First-principles data

formula; symmetry; system; method; remark; result; expt.
chalcopyrite CdSnSb2; -; (110) surface plane, thickness t = 9.2 Å; LDA; doubtful: it includes the strain energy of another functional's geometry; γ_surf 0.6 J/m2; -
tetragonal Fe2B; I4/mcm, #140; -; mBEEF; -; "D(E) averaged from about 0.4 eV below to about 0.4 eV above EF 0.483 states/eV per atom; spin polarisation of the electronic states near the Fermi level -42.29 %; largest local magnetic moment (spin contribution) 2.403 μ_B"; ordered moment = 1.9 μB (tetragonal CuAl2-type, for Fe)
orthorhombic Y2AgSe; Cmcm, #63; (001) surface plane, thickness t = 4.1 Å; HSE06; -; D(E) averaged from about 0.2 eV below to about 0.2 eV above EF 0.564 states/eV per atom; -
cubic ZrSc3Co8Al4; Pm-3m, #221; -; r2SCAN; -; "largest local magnetic moment (spin contribution) 0.799 μ_B; alloy formation enthalpy from the Pm-3m parent compounds ZrCo2Al and ScCo2Al -0.110 meV/atom; Poisson's ratio (Voigt–Reuss–Hill average) 0.263; isotropic aggregate VP 6.316 km s⁻¹; S-wave velocity of the polycrystalline material 3.582 km s⁻¹; Debye temperature from elastic constants 498.7 K"; -
orthorhombic AuAg2InSn; Fmm2, #42; -; HSE06; doubtful: it includes the strain energy of another functional's geometry; alloy formation enthalpy from the I4mm parent compounds AuAg2In2 and AuAg2Sn2 22.00 meV/atom; -
tetragonal CsRu2As2; I4/mmm, #139; neutral Ru-on-As antisite (Ru_{As}), 25-atom simulation cell, with respect to the elemental phases; PBEsol; -; defect formation enthalpy ΔHf 4.3 eV; -
BaAg2Sb2; P4/nmm; -; PBEsol; -; formation energy -0.5 eV per atom; -
tetragonal Ti2Pd2Ag; P4/mbm, #127; (100) surface plane, thickness t = 11.1 Å; optB88-vdW; -; calculated electronic band gap 0.0 eV; -
rhombohedral V4W; R-3m, #166; (0001) surface plane, thickness t = 13.0 Å; PBEsol; -; γ_surf 3.2 J/m2; -
monoclinic Cd2HgS3; Cm, #8; neutral missing Hg atom (v_{Hg}) (site 2 of 2), 36-atom simulation cell, with respect to the elemental phases; r2SCAN; -; defect formation enthalpy ΔHf 3.2 eV; -
tetragonal Ti3Co4Ni2Al3; P4mm, #99; neutral Co-on-Ni antisite (Co_{Ni}) (13-fold site), 48-site supercell; PBEsol; -; "average outward displacement of the defect's nearest neighbors -0.002 angstrom; maximum change in position of a host atom 0.292 angstrom"; -
tetragonal Ti2RuRhCo2Al2; P-4m2, #115; -; SCAN+rVV10; -; "D(E) averaged from about 0.4 eV below to about 0.4 eV above EF 0.258 states/eV per atom; spin polarisation of the electronic states near the Fermi level 90.68 %; largest local magnetic moment (spin contribution) 1.009 μ_B"; -
tetragonal ZrTa2WC4; I-4m2, #119; neutral missing W atom (v_{W}), 32-site supercell; rSCAN; -; D(E) averaged from about 0.4 eV below to about 0.4 eV above EF 0.289 states/eV per atom; -
hexagonal TiMoB4; P6/mmm, #191; neutral missing B atom (v_{B}), 24-atom simulation cell, with respect to the elemental phases; HSE06; doubtful: it includes the strain energy of another functional's geometry; defect formation enthalpy ΔHf 0.7 eV; -
orthorhombic In3AlSb4; Amm2, #38; neutral missing In atom (v_{In}) (site 2 of 2), 32-atom simulation cell, with respect to the elemental phases; PBEsol; doubtful; defect formation enthalpy ΔHf 2.2 eV; -
trigonal Ru2CoNi3; P3m1, #156; -; TM; -; calculated electronic band gap 0.0 eV; -
TiRuIrAl; -; (110) film, roughly 11 angstroms thick; LDA; -; workfunction 4.6 eV; -
orthorhombic GeSi2; Pmna, #53; B-for-Si substitution (B_{Si}) (next to 4 Si), on 1 of 16 sublattice sites; AM05; doubtful: it includes the strain energy of another functional's geometry; substitutional energy 0.8 eV; -
rhombohedral SnSTe; R3m, #160; -; WC; -; D(E) averaged from about 0.4 eV below to about 0.4 eV above EF 0.322 states/eV per atom; -
SeS2; P1; Ga substituting for Se (site 1 of 2), 1 in 12; TM; -; "total spin magnetic moment of the cell 1 μ_B; largest local magnetic moment (spin contribution) 0.185 μ_B"; -
hexagonal Sr3InO; P63/mmc, #194; (10-10) surface plane, thickness t = 12.6 Å; MACE-MPA-0 (machine-learned potential); -; γ_surf 0.5 J/m2; -
rhombohedral BaFe2B2O7; R32, #155; -; PBEsol; not the ground state; "a-axis lattice constant 5.137 angstrom; unit cell dimension c 25.40 angstrom"; -
Cd3O2Cl2; P21/c; -; r2SCAN; -; "a-axis lattice constant 6.435 angstrom; lattice parameter b 6.750 angstrom; unit cell dimension c 6.700 angstrom; ρ 5.582 g cm⁻³; mean nearest-neighbour distance 2.310 angstrom; conventional unit-cell parameter β 115.9 deg"; -
ZnSe; P4/nmm; -; r2SCAN+rVV10; -; "C44 17.41 GPa; Poisson's ratio (Voigt–Reuss–Hill average) 0.220"; ZnSe (F-43m): Poisson's ratio = 0.28 (polycrystal, CVD)